Formula & Space group & Case & experimental value & Method & Remark & Result \\
\hline
La2Ag3NiAl2 & P3m1 & - & - & DFT-HSE06 & - & calculated band gap 0.00 eV \\
SrZnO2 & R-3m & +2.4% biaxial strain in the (0001) plane, other dimensions held & - & SevenNet-0 (machine-learned potential) & - & energy difference ΔE with respect to the unstrained lattice 6.423 meV atom⁻¹; average in-plane stress (σxx + σyy)/2 (tensile > 0) 2.086 GPa \\
TiCu2 & P6/mmm, No. 191 & - & - & rSCAN & - & E_form -0.10 eV atom⁻¹ \\
HgSnAs2 & I-42d, No. 122 & - & - & DFT-PBEsol & - & C44 32.37 GPa; Voigt-Reuss-Hill Poisson ratio ν_VRH 0.313; vL (polycrystal) 3.539 km s⁻¹; vt (polycrystal) 1.848 km s⁻¹; elastic Debye temperature θD 202.4 K \\
Ag3Al2GaSe6 & C2, No. 5 & - & - & DFT (LDA) & doubtful: the gap is so narrow that the bands may be inverted & hole conductivity effective mass (directional harmonic mean) 0.128 m₀ \\
LaPd2Al & Pmmn, No. 59 & - & - & DFT-r2SCAN & - & mass per unit volume 7.457 g cm⁻³; nearest-neighbor distance averaged over all atoms 2.715 Å; a-axis lattice constant 4.384 Å; length of lattice vector b 6.911 Å; lattice parameter c 5.567 Å; mean bond length between the La site and its 14 nearest neighbours 3.333 Å \\
La2RhZnC & P4/mmm, No. 123 & - & - & PET-MAD-S 1.6 (machine-learned potential) & without LO-TO splitting & ω_max(Γ) 733 cm^-1 \\
NbW2Mo5 & I4/mmm, No. 139 & - & - & rev-vdW-DF2 & doubtful: it includes the strain energy of another functional's geometry & E_form -0.05 eV atom⁻¹ \\
eta-Hf3N2 & - & - & - & HISS & - & calculated band gap 0.00 eV \\
cotunnite HfO2 & Pnma, No. 62 & under uniaxial strain of -3% in the [010] direction & - & DFT-PBEsol & - & energy difference ΔE with respect to the unstrained lattice 8.312 meV atom⁻¹; tension-positive uniaxial stress -9.219 GPa \\
δ-AuSn & P63/mmc & - & - & MACE-MPA-0 (machine-learned potential) & without LO-TO splitting & ω_max(Γ) 143 cm^-1 \\
Zr3Ga & Pmmn, No. 59 & - & - & DFT-PBEsol & - & intrinsic resistivity at 300 K 116.4 micro-ohm cm \\
Cs2TlPO4 & Imm2 & - & - & MACE-MPA-0 (machine-learned potential) & - & cell volume per atom 22.3 Å^3/atom \\
Sr3Bi2Se6 & R-3m, No. 166 & under uniaxial strain of -1.5% in the [1-100] direction & - & HSE06+D3(BJ) & - & calculated minimum direct band gap 1.320 eV \\
SrGeF6 & Fm-3m, No. 225 & - & - & DFT-HSE06 & - & cell volume per atom 18.7 Å^3/atom \\
HfZnAl2 & P4/mmm, No. 123 & - & - & DFT-PBEsol & - & phonon-limited basal-plane resistivity at room temperature 6.760 micro-ohm cm; ρph(300 K) along c 5.613 micro-ohm cm; dimensionless electron–phonon coupling λel-ph 0.182; electron mean free path (EMFP) at room temperature 23.09 nm \\
Sc3FeO & Pm-3m, No. 221 & biaxially strained by -0.5% in the (111) plane & - & DFT-PBEsol & - & total magnetic moment per atom 0.23 μB per atom \\
In2AlP3 & Cm, No. 8 & - & - & DFT-r2SCAN & - & density of states within about 0.2 eV of the Fermi energy 0.301 states/eV per atom \\
stannite-type Cu2ZnSiTe4 & - & +1.5% [110] uniaxial strain, lateral dimensions fixed & - & PET-OMAD-S (machine-learned potential) & without LO-TO splitting & ω_max(Γ) 335 cm^-1 \\
Pb2SnS2Te & P-3m1, No. 164 & pressure: 6 GPa & - & DFT-HSE06 & - & calculated band gap 0.17 eV \\
In4AlPAs4 & R3m, No. 160 & - & - & DFT-HSE06 & - & calculated band gap 0.94 eV \\
Ga3PSb2 & P3m1 & - & - & DFT-PBEsol & - & E_form -0.15 eV atom⁻¹ \\
NaLaTe2 & R-3m, No. 166 & - & - & DFT-r2SCAN & - & electron effective mass m* 0.52 m₀ \\
LaFeGe & I41md, No. 109 & - & - & PET-OMat-S (machine-learned potential) & not the ground state & C44 33.52 GPa; Voigt-Reuss-Hill Poisson ratio ν_VRH 0.248; vL (polycrystal) 3.675 km s⁻¹; vt (polycrystal) 2.127 km s⁻¹; elastic Debye temperature θD 250.7 K \\
CaAgInSi2 & I-4m2, No. 119 & - & - & HISS & - & calculated band gap 0.00 eV \\
Li2PbTe3 & Imm2 & - & - & DFT-PBEsol & - & calculated band gap 0.00 eV \\
CrAg5 & Cmmm, No. 65 & - & - & DFT-PBEsol & doubtful: it relaxed to a cell whose proportions differ from the given one's by over 8% & compression modulus 116 GPa \\
SrMgCu2Ge2 & P-3m1, No. 164 & - & - & PET-OMAD-S (machine-learned potential) & - & E_form -0.38 eV atom⁻¹ \\
Sc2PbHfO6 & R3 & on the lattice of Sc2PbTiO6 & - & DD-r²SCANH+SOC & - & calculated minimum direct band gap 4.728 eV \\
HfZrSn2S8 & C2/m, No. 12 & - & - & mBEEF & - & calculated minimum direct band gap 0.868 eV \\
PbSb2O6 & C2/m, No. 12 & - & - & MACE-MPA-0 (machine-learned potential) & - & Voigt–Reuss–Hill shear modulus 40.59 GPa; VRH Young's modulus 105.3 GPa; Voigt-Reuss-Hill Poisson ratio ν_VRH 0.297; vL (polycrystal) 4.696 km s⁻¹; vt (polycrystal) 2.525 km s⁻¹; elastic Debye temperature θD 334.2 K \\
α-As2Te3 & C2/m & +2% biaxial strain in the (001) plane & unstrained As2Te3 (C2/m): volume = 28.47 Å³/atom (diffraction) & HSE06+D3 & - & cell volume per atom 29.2 Å^3/atom \\